Compound; Symmetry; System; Functional; Remark; Result; measured
Mg3Rh2Ni; Cmmm; -; GGA-PBEsol; without LO-TO splitting; top optical phonon 340 cm-1; -
3R-cuprous aluminate; -; uniaxially strained by +1% along [0001]; MS-PBEl; -; calculated band gap 1.8 eV; -
In3RhGa2; Immm; in the Mg3RhGa2 lattice; GGA-PBEsol; without LO-TO splitting; top optical phonon 222 cm-1; -
baddeleyite-type TaNO; -; -0.8% isotropic strain within the (010) plane; GGA-PBEsol; -; "lowest optical phonon at the zone centre (negative if imaginary) 131.0 cm⁻¹; mean electronic relative permittivity 8.915; long-wavelength refractive index (mean over directions) 2.986"; -
ZrV2Al2; P4/mbm; in the ZrTi2Al2 lattice; HSE; -; density of states within about 0.2 eV of the Fermi level 0.700 states/eV per atom; -
Ag8CuNi; Cmmm; +1.5% isotropic strain within the (001) plane; r²SCAN; -; volume 16 Å³/atom; -
ZnIn4As4Se; R3m; -; PET-MAD-S 1.6 (machine-learned potential); -; volume 27 Å³/atom; -
V2SiO5; I41/amd; uniaxially strained by -4.5% along [001]; GGA-PBEsol; -; lowest optical phonon at the zone centre (negative if imaginary) 97.20 cm⁻¹; -
Sr4N2Se; Cmcm; -; r2SCAN+rVV10; -; calculated smallest direct gap 0.965 eV; -
Ba3SiO; Imma; at a pressure of 6 GPa; r²SCAN; -; lowest optical phonon at the zone centre (negative if imaginary) 10.57 cm⁻¹; -
palladium diphosphide (PdP2); C2/c; uniaxially strained by -1.6% along [001]; HSE; -; volume 17 Å³/atom; -
Mg3Rh2PdIn3; P-62m; -; mBEEF; -; energy of formation -0.5 eV/atom; -
Pt6AgSb; Fm-3m; -; r²SCAN; -; volume 16 Å³/atom; -
diamond-cubic Ge; Fd-3m; at 1 GPa; vdW-DF-cx; -; density of states within about 0.2 eV of the Fermi level 0.014 states/eV per atom; -
CaZn2Ga3; P6/mmm; -; r²SCAN; -; resistivity times mean free path, ρλ (along c) 9.849 10⁻¹⁶ Ω m²; -
Hf3S2Se2Te2; C2/m; -; r2SCAN+D3(BJ); -; energy of formation -1.5 eV/atom; -
CaHe2SnF6; Fm-3m; -; r²SCAN; -; volume 15 Å³/atom; -
PdIn; Pm-3m; -1% biaxial strain in the (111) plane; GGA-PBEsol; -; volume 17 Å³/atom; -
CdCu2ZnO4; P-42m; -; MACE-MPA-0 (machine-learned potential); -; bulk modulus 92 GPa; -
Al2PAs; R-3m; -; r²SCAN; -; hole mass (harmonic mean over directions) 0.200 m_e; -
Cd3S2Se; Immm; at a pressure of 1.5 GPa; HSE; -; volume 21 Å³/atom; -
magnesium hexafluorotitanate (MgTiF6); Fm-3m; -; GGA-PBEsol; -; bulk modulus 83 GPa; -
TaNb3Co4Si4; P-43m; -; LDA; -; mean electron mass 0.20 m_e; -
gallium nitride (GaN); P42/mnm; at a pressure of 8 GPa; r²SCAN; -; volume 11 Å³/atom; GaN (P63mc) at ambient pressure: volume = 11.52 Å³/atom (diffraction)